YNiAl3 (Pnma): theory against experiment

Formation energy: experiment: -299 kJ/mol, or -0.6198 eV/atom (formation enthalpy, high-temperature direct synthesis calorimetry) | calculated: PET-OMat-S (machine-learned potential) -0.604 eV/atom; r²SCAN -0.63 eV/atom; PBEsol -0.616 eV/atom; MACE-MPA-0 (machine-learned potential) -0.606 eV/atom; PBE -0.602 eV/atom